First-principles data

In the lab, GaAs (F-43m) shows a volume of 22.59 Å³/atom (diffraction).
Q: What does PET-OMat-S (machine-learned potential) give for SC16 gallium monoarsenide?
A: The cell volume per atom is 21.9 Å3/atom.

Q: What does r²SCAN give for the (11-20) facet of In2Ga3PSb4 (space group R3m) (d_slab = 4.3 Å)?
A: The surface energy is 0.34 J m⁻².

Q: What does HSE06 give for the (100) facet of LaRhGa (space group P4/nmm) (d_slab = 6.4 Å)?
A: The DOS within ~0.2 eV of EF is 0.526 states/eV per atom.

Task: estimate the r²SCAN+SOC result for the (100) facet of SrCuPtGe2 (space group I-4m2) (d_slab = 12.9 Å).
Answer: DOS within ~0.2 eV of EF 0.434 states/eV per atom